We ran r²SCAN+rVV10 on Ni2TeS (Pc) (no spin) and found that its atomic volume is 15.7 A^3/atom.

When MgZrCu4 (F-43m) is calculated with r2SCAN, the E_f is -0.16 eV per atom.

We ran r2SCAN on ZrTiVO6 (Pca21) (remark: the magnetic order is undecided) and found that its magnetic moment per atom is 0.11 Bohr magnetons per atom.

When CrSiTe3 (R-3) is calculated with r²SCAN+rVV10, the K_0 is 31 GPa. Experiment gives it a bulk modulus of 37 GPa.

When CaV2O6 (C2/m) is calculated with r²SCAN+rVV10, the K_0 is 91 GPa.

When Hf2Mn4Ga3C3 (Cmcm) is calculated with r2SCAN, the K_0 is 121 GPa.

We ran r2SCAN on the (1 0 -1) facet of Mn2Al2O7 (P2/m) and found that its E_surf is 1.22 J/m^2.

When Pb2TiTcO6 (C2/m) is calculated with HSE06, the calculated min. direct gap is 2.32 eV.